Calculated properties

[r2SCAN meta-GGA] LaMgIr2Ga2 (P-3m1): mean atoms-in-molecules (AIM) charge on La = 1.63 e, mean atoms-in-molecules (AIM) charge on Mg = 1.61 e, mean atoms-in-molecules (AIM) charge on Ir = -1.77 e, mean atoms-in-molecules (AIM) charge on Ga = 0.16 e
[r2SCAN with spin–orbit coupling] Co4Mn3V (I4/mmm): V orbital magnetic moment (spin quantization axis along c) = -0.018 Bohr magnetons, Co orbital magnetic moment (spin quantization axis along c) = 0.040 Bohr magnetons, μ_orb of V (spins ∥ a) = -0.018 Bohr magnetons, μ_orb of Co (spins ∥ a) = 0.041 Bohr magnetons
[r2SCAN meta-GGA] PbIrGd2 (P4/mmm): cell volume per atom = 24.6 Å^3/atom
[r2SCAN meta-GGA] FeIr (Cm): average Bader volume of Fe = 10.0 Å^3, average Bader volume of Ir = 16.6 Å^3
[r2SCAN+rVV10] C10H8CdCl4N2 (P21/c): 2p-projected electron count per C site in the occupied bands = 2.8, VBM-referenced center of mass of the occupied C 2p partial DOS = -4.78 eV, 3p-projected electron count per Cl site in the occupied bands = 5.4, VBM-referenced center of mass of the occupied Cl 3p partial DOS = -1.79 eV
[r2SCAN+rVV10] PtBa6P (C2/m): rigidity modulus = 7.5 GPa, elastic modulus (E) = 18.7 GPa, Poisson's ratio = 0.25, calculated density = 4.21 g cm⁻³, B = 11.6 GPa, universal anisotropy index (5G_V/GR + KV/KR − 6) = 0.87
[r2SCAN meta-GGA] Ga4Co2Fe (I4/mmm) (remark: metallic, and in good metals electrons carry most of the heat): bulk/shear modulus ratio = 1.68, speed of sound (longitudinal) = 5.44 km s⁻¹, transverse elastic wave velocity vt = 3.13 km s⁻¹, mean sound velocity vm = 3.48 km s⁻¹, characteristic Debye temperature Θ = 438 K, minimum lattice contribution to the thermal conductivity = 1.2 W/(m K)
[r2SCAN+U+rVV10] Cs3V2Cl9 (P63/mmc): shortest V–Cl bond length = 2.30 Å, shortest Cs–Cl bond length = 3.58 Å
[r2SCAN meta-GGA] Cu9Mg2La (P6_3/mmc): bulk modulus K = 106 GPa
[r2SCAN+rVV10] Ce4C2I2Br3 (C2/m): enthalpy of formation = -1.47 eV atom⁻¹
[r2SCAN meta-GGA] half-Heusler SnPtTh: 6d-projected electron count per Th site in the occupied bands = 2.8, VBM-referenced center of mass of the occupied Th 6d partial DOS = -2.29 eV, 5f-projected electron count per Th site in the occupied bands = 0.5, VBM-referenced center of mass of the occupied Th 5f partial DOS = -2.19 eV, 5d-projected electron count per Pt site in the occupied bands = 8.8, VBM-referenced center of mass of the occupied Pt 5d partial DOS = -3.41 eV
[r2SCAN meta-GGA] half-Heusler CoZrSb: E_hull = 0.0 meV/atom, cohesive energy of the solid = 5.09 eV atom⁻¹, calculated density = 8.10 g cm⁻³, ΔEf with SOC = -0.763 eV atom⁻¹
[r2SCAN meta-GGA] AgCuNi2Sc4 (R-3m): orbital-resolved DOS at EF for Sc 3d (eV⁻¹ per Sc atom) = 0.73, orbital-resolved DOS at EF for Ni 3d (eV⁻¹ per Ni atom) = 0.48, orbital-resolved DOS at EF for Cu 3d (eV⁻¹ per Cu atom) = 0.12, orbital-resolved DOS at EF for Ag 4d (eV⁻¹ per Ag atom) = 0.084
[r2SCAN meta-GGA] Be22Tc (Fd-3m): rigidity modulus = 160 GPa, elastic modulus (E) = 346 GPa, Poisson's ratio = 0.08, calculated density = 2.60 g cm⁻³, B = 137 GPa, universal anisotropy index (5G_V/GR + KV/KR − 6) = 0.01
[r2SCAN meta-GGA] In2Ti (Cmmm): absorption cross section per particle volume (C_abs/V) for a small sphere immersed in water, 400 to 700 nm = 12 μm²/μm³, absorption cross section per particle volume (C_abs/V) for a small sphere immersed in water, 700 to 1350 nm = 4.6 μm²/μm³
[r2SCAN meta-GGA] Y5Ni2Al (I4/mcm): magnetic moment = 0.05 μB per atom
[r2SCAN meta-GGA] Co6MoTa (P-6m2): bulk modulus K = 220 GPa
[r2SCAN+U+rVV10 shifted to the HSE06 gap] (NH4)2Ni(SO4)2·6H2O (P2_1/c): photon energy at which the direct absorption coefficient reaches 1 μm⁻¹ = 6.84 eV, theoretical absorption onset energy minus bandgap = 0.33 eV, photon energy at which the direct absorption coefficient reaches 10 μm⁻¹ = 8.14 eV, 589 nm absorption coefficient due to k-conserving transitions = 0.00 per μm, ideal solar cell efficiency for a 0.5 μm thick absorber with direct absorption only = 0.0 %
[r2SCAN meta-GGA] HfNbSi (Pnma): Nb quadrupolar coupling magnitude = 16.4 MHz, Nb NQR frequency ν_NQR (highest line) = 2.57 MHz, zz component of the Si electric-field-gradient tensor in its principal axis system = -1.94 ×10²¹ V/m², EFG asymmetry parameter η at the Si site = 0.39
[r2SCAN meta-GGA] MoNb2Ge6 (C222): theoretical energy band gap = 0.00 eV
[HSE06 hybrid DFT] aluminium antimonide (F-43m): theoretical smallest direct gap = 2.32 eV, theoretical band gap including spin-orbit coupling = 1.54 eV, theoretical SOC-corrected minimum direct gap = 2.09 eV [experiment: smallest direct gap = 2.27 eV (300 K), band gap = 1.6 eV]
[r2SCAN+U] Mo3VFeMgO14 (P2_1): bandgap pressure coefficient αP = 7.3 meV/GPa, theoretical change in band gap per unit volumetric strain = -0.39 eV, theoretical derivative of the smallest direct gap with respect to ln V = -0.16 eV, d ln μ/d ln V of the magnetic moment μ = 0.03, B = 52.8 GPa
[GW (G0W0@r2SCAN)] CuGa3As2Te2 (P-4m2): quasiparticle weight at the valence band maximum = 0.72, Z(CBM) = 0.75
[r2SCAN+U] In2AlMoO6 (R3): bandgap pressure coefficient αP = 5.0 meV/GPa, theoretical change in band gap per unit volumetric strain = -0.96 eV, theoretical derivative of the smallest direct gap with respect to ln V = -1.20 eV, d ln μ/d ln V of the magnetic moment μ = 0.11, B = 191 GPa